Sr4ZrRu3O12 in C2/m, (11-1) surface | DFT (r2SCAN) | energy of adsorption Ead of H bound to an anion: -0.70 eV
VMo₂O₆ in No. 136 | DFT (r2SCAN) | bulk modulus K: 265 GPa
SrY₂Se₄ in No. 62 | hybrid DFT (HSE06) | ΔEf: -2.20 eV atom⁻¹
HgFe2O4 in Fd-3m, (210) surface | r²SCAN+U+rVV10 (remark: may be polar) | E_surf: 1.35 J/m^2
AgAlP₂Se₆ in No. 5 | r²SCAN+rVV10 | bulk modulus K: 32 GPa
ordered ZnTe₀.₂₅S₀.₇₅ in No. 215 | DFT (r2SCAN) | density ρ: 4.65 g/cm3 | signed distance to the hull of all other phases (positive above): 55 meV/atom | cohesion energy: 2.94 eV atom⁻¹
CdMoTeO6 in P-421m | r²SCAN+D4 | net magnetization: 0.00 μB/atom
Pb23HgO24 in Amm2 | r²SCAN+rVV10 | shear modulus: 16 GPa | tensile modulus: 41 GPa
GdPd₅ in No. 65, (111)-oriented surface | DFT (r2SCAN) | E_surf: 1.52 J/m^2
ZrMoN2 in P63/mmc, (10-15) surface | DFT (r2SCAN) | workfunction: 3.73 eV
NbSeS in No. 62 | r²SCAN+D4 | bulk modulus K: 43 GPa
Pd₃Te₂ in No. 63 | rev-vdW-DF2 | density ρ: 9.63 g/cm3 | signed distance to the hull of all other phases (positive above): 33 meV/atom | total density of states (TDOS) at EF: 0.57 per eV per atom [expt.: density 9.87 g/cm³ (Rh3Te2 type, X-ray density, X-ray diffraction)]
LaNi₂P₂ in No. 139, treated as non-magnetic | DFT (r2SCAN) | ΔEf: -1.06 eV atom⁻¹
LaNi₅As₃ in No. 63 | DFT (r2SCAN) | volume: 14.8 Å³ per atom [expt.: LaNi5As3 (Pnma): volume 14.85 Å³/atom (diffraction)]
Co2Ga3 in P-3m1, (02-21) surface | DFT (r2SCAN) | workfunction: 4.41 eV
NaMgBO₃ in No. 15, (011)-oriented surface | DFT (r2SCAN) | E_surf: 0.92 J/m^2
Chevrel phase InMo₆Se₈, (101̄1)-oriented surface, slab: large | learned potential, on a structure that it relaxed and DFT didn't | machine-learning force field (MLFF) adsorption energy ΔE_ads of C at a geometry relaxed only with the MLFF: 4.71 eV | machine-learning force field (MLFF) adsorption energy ΔE_ads of O at a geometry relaxed only with the MLFF: 1.98 eV | ΔΔE_ads(C − O) with both relaxation and energies from a machine-learning interatomic potential and no DFT relaxation: 2.722 eV
Bi3PtTa12O36 in P1 | DFT (r2SCAN) (remark: the magnetic order is undecided) | net magnetization: 0.02 μB/atom
Cu2HgSiS4 in Pmn21, Pt on Cu's site | the study of a defect (r²SCAN, against HSE06's band edges) | defect formation energy at mid-gap under the most favorable growth conditions: 1.90 eV
ordered Cd₀.₈Zn₀.₂O in No. 160, iron at an interstitial site | DFT (r2SCAN) | relaxation volume Ω_rel of an interstitial iron atom: 18.2 Å3 | Δμ_tot of the cell upon incorporation of a single Fe atom: 4 μB
Zn3BeS4 in R3m, interstitial P | the study of a defect (r²SCAN, against HSE06's band edges) | defect formation energy at mid-gap under the most favorable growth conditions: 2.88 eV | interstitial E_f at EF = Eg/2 (elemental chemical potential): 2.88 eV
Cu₂GeSeS₂ in No. 9 | the study of doping limits (r²SCAN+rVV10, against HSE06's band edges) | Fermi-level limit for hole doping, measured upward from the top of the valence band: -0.48 eV | n-type doping limit below the conduction band minimum: 0.22 eV | higher of the two doping limits, each measured into the gap from its band edge: 0.22 eV
Mg₂HgSe₃ in No. 9, copper-on-mercury substitution | r²SCAN+rVV10, against HSE06's band edges | defect acceptor level above the valence band edge: 1.44 eV | deepest defect transition level, from the nearer of the VBM and CBM: 0.76 eV | defect luminescence band maximum: 0.51 eV | defect capture barrier Eb (classical): 0.26 eV
Tl₃Cu₃Ta₂S₈ in No. 5, neutral sulfur monovacancy | DFT (r2SCAN) | M_tot(with vacancy) − M_tot(pristine): 0.00 μB